Calculated properties

ordered AlSeCl<sub>0.5</sub>Br<sub>0.5</sub> (No. 25) (-2.4% biaxial strain in the (001) plane) was studied in PBE0, where its theoretical band gap equals 2.39 eV.
ordered Mg<sub>0.5</sub>Zn<sub>0.5</sub>SnO<sub>2</sub> (No. 47) was studied in DFT-PBEsol, where its theoretical band gap equals 0.00 eV.
In3AlP3As (P3m1) was studied in GW (G0W0 from PBE), where its theoretical band gap equals 1.23 eV.
In the lab, CaS (Fm-3m) shows a band gap of 4.41 eV. oldhamite (calcium monosulfide) was studied in PBE0, where its theoretical band gap equals 4.68 eV.
Within DFT (LDA), IrPt<sub>3</sub>Si<sub>4</sub> (No. 6) (-1.2% biaxial strain in the (010) plane) is found to have a theoretical band gap of 0.00 eV.
ScAlN2 (P3m1) (at 4 GPa) was studied in HSE03, where its theoretical band gap equals 4.26 eV.
In the lab, Ba0.5Sr0.5TiO3 (alloy, Pm-3m) shows a band gap of 3.46 eV (film, optical absorption edge). ordered Ba<sub>0.5</sub>Sr<sub>0.5</sub>TiO<sub>3</sub> (No. 225) was studied in HSE03, where its theoretical band gap equals 2.96 eV.
Within GW (G0W0 from PBEsol), ordered Ge<sub>0.375</sub>Si<sub>0.625</sub> (No. 35) (+0.8% uniaxial strain along [010]) is found to have a theoretical band gap of 0.76 eV.
Within DFT-PBEsol, TiNbMo2 (Imm2) (-0.8% uniaxial strain along [100]) is found to have a theoretical band gap of 0.00 eV.
Within DFT-r2SCAN, orthorhombic caesium lead bromide (No. 62) is found to have a theoretical band gap of 3.29 eV.
Within DFT-r2SCAN, WCrO<sub>6</sub> (No. 65) is found to have a theoretical band gap of 0.00 eV.
Within DFT-PBE, ordered PbZr<sub>0.5</sub>Hf<sub>0.5</sub>O<sub>3</sub> (No. 25) is found to have a theoretical band gap of 2.67 eV.
Sn<sub>2</sub>OH<sub>2</sub> (No. 12) (-0.75% biaxial strain in the (010) plane) was studied in HSE06@PBE (remark: doubtful: the step to a band edge, which was taken from another method's bands, may not hold here), where its theoretical band gap equals 0.79 eV.
Within HSEsol, ordered Zn<sub>0.5</sub>Hg<sub>0.5</sub>Se (No. 115) is found to have a theoretical band gap of 0.91 eV.
Experiment gives ZnS (P63mc) a band gap of 3.83 eV (8H). 8H-zinc monosulfide was studied in DFT (LDA), where its theoretical band gap equals 1.88 eV.
Within DFT (LDA), Ti<sub>2</sub>CS<sub>2</sub> (No. 139) (on the lattice of Hf2CS2) is found to have a theoretical band gap of 0.00 eV.
Within PBE+U, aluminum orthoniobate (No. 119) is found to have a theoretical band gap of 1.77 eV.
In experiments on unstrained BaZr0.5Ti0.5O3 (alloy, Pm-3m), the band gap is 3.3 eV (diffuse reflectance). Within PBE0, ordered BaZr<sub>0.5</sub>Ti<sub>0.5</sub>O<sub>3</sub> (No. 99) (+2% biaxial strain in the (001) plane, other dimensions held) is found to have a theoretical band gap of 4.46 eV.
Within DFT-r2SCAN, ordered In<sub>0.5</sub>Ga<sub>0.5</sub>P<sub>0.75</sub>As<sub>0.25</sub> (No. 160) (+3% uniaxial strain along [0001]) is found to have a theoretical band gap of 0.37 eV.
Within DFT-PBEsol, Hf<sub>2</sub>ZrSi<sub>3</sub>N<sub>8</sub> (No. 1) (+2% biaxial strain in the (010) plane, other dimensions held) is found to have a theoretical band gap of 2.50 eV.
In the lab, unstrained BiPd (orthorhombic, Cmc21) shows a band gap of 0 eV (a metal, no gap). Within DFT-PBEsol, BiPd (Cmc21) (-1.6% biaxial strain in the (100) plane) is found to have a theoretical band gap of 0.00 eV.
Within HSE06@PBE, ordered ZnS<sub>0.625</sub>Se<sub>0.375</sub> (No. 156) (+2% biaxial strain in the (0001) plane) is found to have a theoretical band gap of 2.48 eV.
Within PBE+D3(BJ), AuAlCl<sub>4</sub> (No. 12) is found to have a theoretical band gap of 1.47 eV.
In the lab, unstrained SiC (6H, P63mc) shows a band gap of 2.9 eV. 6H-SiC (P63mc) (+2% biaxial strain in the (10-10) plane, other dimensions held) was studied in HSE06@PBE, where its theoretical band gap equals 2.73 eV.
ordered Sn<sub>0.125</sub>Si<sub>0.875</sub> (No. 8) (+4.5% uniaxial strain along [100], other dimensions held) was studied in DFT-PBE (remark: doubtful: the gap is so narrow that the bands may be crossed or inverted), where its theoretical band gap equals 0.09 eV.
Pb<sub>7</sub>S<sub>4</sub>Se<sub>3</sub> (No. 166) (R-3m order with 29% unlike pairs) was studied in DFT-HSE06, where its theoretical band gap equals 0.71 eV.
Within DFT-PBEsol, TaRu2Ag (Fm-3m) is found to have a theoretical band gap of 0.00 eV.
AgAlSeTe (Cc) (-1.2% biaxial strain in the (001) plane) was studied in HSE06@PBE, where its theoretical band gap equals 1.94 eV.
Within revTPSS, Zn<sub>2</sub>Ge (No. 225) is found to have a theoretical band gap of 0.00 eV.
Within DFT-PBEsol, ZrTa<sub>3</sub>C<sub>4</sub> (No. 12) (+0.5% biaxial strain in the (001) plane) is found to have a theoretical band gap of 0.00 eV.
Within HSEsol, RuNbO<sub>4</sub> (No. 65) (-0.8% uniaxial strain along [100]) is found to have a theoretical band gap of 0.00 eV.
Within PBE0+D3(BJ)-ATM, Sc<sub>2</sub>TaVO<sub>8</sub> (No. 82) is found to have a theoretical band gap of 4.78 eV.